## KGaSe2 (I4/mcm, tetragonal)
HISS results
computed direct band gap: 3.793 eV
orientationally averaged effective hole mass (harmonic average): 0.727 mₑ

## YSeO3F (P2_1/m, monoclinic), +0.75% [100] uniaxial strain
PBEsol results
computed direct band gap: 3.999 eV

## K2LiGaF6 (Fm-3m)
r2SCAN results
computed direct band gap: 7.588 eV

## SrCaNI (P6_3mc, hexagonal)
HSE06 results
computed direct band gap: 3.202 eV

## CdI2-type SiS2 (P-3m1), at 3 GPa
MS1 results
computed direct band gap: 2.572 eV

## ordered Sn0.125Ge0.25Si0.625 (I-42m, tetragonal)
GFN1-xTB (tight binding) results
remark: doubtful: the gap is so narrow that the bands may be crossed or inverted
computed direct band gap: 0.123 eV

## CaMgTe2 (R-3m, rhombohedral), (0001)-plane biaxial strain: -3.6%, cell clamped out of plane
HSE06 results
computed direct band gap: 3.293 eV

## LaAg2InO4 (P-3m1, trigonal)
B3PW91 results
computed direct band gap: 2.931 eV

## CsRb2ScP2O8 (P-3m1)
r2SCAN results
computed direct band gap: 4.854 eV

## Ta2O5 (Cmmm, orthorhombic)
TASK results
computed direct band gap: 3.845 eV
experimental value: Ta2O5 (Amm2): band gap 4.0 eV (powder, diffuse reflectance)

## GeC (R-3m), -1.5% biaxial strain in the (0001) plane, other dimensions held
SCAN+rVV10 results
computed direct band gap: 2.281 eV

## γ-P3N5 (Imm2, orthorhombic), -1% [100] uniaxial strain
PBEsol results
computed direct band gap: 3.170 eV

## NaGaAs (C2/m, monoclinic), strained +3.38% in shear between [001] and [010]
M06-SX results
computed direct band gap: 1.168 eV
energy difference ΔE with respect to the unstrained lattice: 0.868 meV atom⁻¹
τ: 0.351 GPa

## Ca2PtSe (P4/mmm), on the lattice of Ba2PtSe
LDA results
computed direct band gap: 0.780 eV

## ordered MgSn0.5Si0.5N2 (I-42m, tetragonal), -4.5% strain along [100], no Poisson relaxation
HSE06 results
computed direct band gap: 3.523 eV

## BiO2 (C2/c, monoclinic)
HSE06 results
computed direct band gap: 2.671 eV
experimental value: optical gap 2.0 eV (at an unstated temperature)